Computed values

Q: What does LAK give for WVC2 (R3m)?
A: The average DOS within approximately ±0.2 eV of the Fermi level is 0.564 states/eV per atom and the average vF is 4.126 10⁵ m/s.

Task: estimate the PET-OMAD-S (machine-learned potential) result for YP (Fm-3m).
Answer: ν (Hill average) 0.245, vL (polycrystal) 6.125 km/s, vt (polycrystal) 3.561 km/s and Debye temperature (elastic) 419.9 K

Task: estimate the DFT (PBEsol) result for gamma-vanadium dihydride.
Answer: average DOS within approximately ±0.2 eV of the Fermi level 0.453 states/eV per atom, average vF 3.554 10⁵ m/s, direction-averaged ωp 5.161 eV and direction-averaged ρλ 7.080 10⁻¹⁶ Ω m²

Task: estimate the DFT (PBE) result for Ta2RuPt (I4/mmm).
Answer: calculated energy gap 0.00 eV

Task: estimate the DFT (PBEsol) result for hcp yttrium (at 2 GPa) (remark: without LO-TO splitting).
Answer: ω_max(Γ) 158 cm-1

Q: What does r2SCAN0 give for rorisite (CaFCl) (P4/nmm) (at 4 GPa)?
A: The calculated energy gap is 8.25 eV.

Task: estimate the DFT (PBE) result for rock-salt RbF (Fm-3m).
Answer: calculated energy gap 5.51 eV
Measurements on it find a band gap of 10.3 eV (NaCl structure).

Q: What does DFT (PBEsol) give for PdCuSnSb (P3m1)?
A: The ab-plane ρ × λ is 9.158 10⁻¹⁶ Ω m² and the c-axis resistivity scaling figure of merit (ρ0λ) is 13.00 10⁻¹⁶ Ω m².

Q: What does GW (G0W0 from PBE) give for delafossite copper(I) gallium oxide (+2% biaxial strain in the (0001) plane)?
A: The calculated lowest direct bandgap is 2.927 eV.
In experiments on CuGaO2 (Pna21), the optical gap is 1.47 eV (at an unstated temperature, by diffuse reflectance, on a powder).

Q: What does r2SCAN meta-GGA give for hexagonal close-packed titanium (at 1.5 GPa)?
A: The atomic volume is 17.1 Å³ per atom.
In the lab, Ti (P63/mmc) at ambient pressure shows a volume of 17.66 Å³/atom (diffraction).

Q: What does r2SCAN meta-GGA give for ordered Sn0.25Si0.75 (P3m1) (-2% biaxial strain in the (0001) plane)?
A: The atomic volume is 22.7 Å³ per atom.

Q: What does DFT (PBEsol) give for Au2AgSn (P-6m2)?
A: The atomic volume is 21.1 Å³ per atom.